| Crystal | Space group | Case | Method | Atomic volume [Å³ per atom] | lab value |
|---|---|---|---|---|---|
| KCl$_2$ | I4/mmm | - | mBEEF | 34.1 | - |
| YSc$_2$InN | P4/mmm | uniaxially strained by +0.75% along [110] | HSE06 | 19.3 | - |
| Sn2GeSi | P-4m2 | at 4 GPa | LDA | 25.9 | - |
| YAgTe2 | P-3m1 | - | r²SCAN | 28.9 | - |
| CuSiPS | R3m | - | PBEsol | 17.4 | - |
| hexagonal Sb2Te | P-3m1 | +3% biaxial strain in the (0001) plane | rev-vdW-DF2 | 32.8 | - |
| ZrAuGa | C2/m | - | HSE06 | 18.3 | - |
| K2AgSbO4 | I-4 | -2% biaxial strain in the (001) plane | r²SCAN | 18.1 | - |
| PtNi$_2$Ga$_3$ | P4/mmm | - | BEEF-vdW | 13.6 | - |
| PbSnSe$_2$ | P4/mmm | - | LDA | 26.5 | - |
| HfCoZn | Cmcm | - | HSE06 | 14.9 | - |
| CaYRh$_2$ | P4/mmm | - | PET-OMat-S (machine-learned potential) | 20.3 | - |
| Mn$_2$P | I4/mcm | - | PET-OMAD-S (machine-learned potential) | 10.5 | Mn2P (P-62m): volume 12.26 Å³/atom (diffraction) |
| Hf$_3$SnC | Pm$\bar{3}$m | - | PET-OMat-S (machine-learned potential) | 18.4 | - |
| LiNbRhTl | F-43m | - | MS1 | 15.8 | - |
| ordered CdS$_{0.25}$Se$_{0.75}$ | Pmn2$_1$ | 4.5 GPa | PET-OMAD-S (machine-learned potential) | 25.4 | - |
| BAl$_3$P$_3$As | Pmm2 | - | LDA | 18.2 | - |
| r-BN | - | uniaxially strained by -2% along [11$\bar{2}$0] | GFN1-xTB (tight binding) | 9.1 | unstrained BN (F-43m): volume 5.91 Å³/atom (diffraction) |
| PbO$_2$ | Pnma | - | r2SCAN+rVV10 | 13.1 | PbO2 (P42/mnm): volume 13.88 Å³/atom (diffraction) |
| Ca$_2$Ni$_3$Sn | R$\bar{3}$m | - | PBEsol | 17.2 | - |
| CuAl | Pm$\bar{3}$m | - | PBEsol | 13.0 | CuAl (C2/m): volume 14.03 Å³/atom (diffraction) |
| PdS$_2$Cl$_2$ | C2/m | - | HSE06+D3(BJ) | 20.0 | - |
| Li$_9$NTe$_3$ | Pm$\bar{3}$m | - | r²SCAN | 17.2 | - |
| ordered GaAlTe$_{2.5}$Se$_{0.5}$ | Cm | - | HSE06+D3(BJ) | 26.4 | - |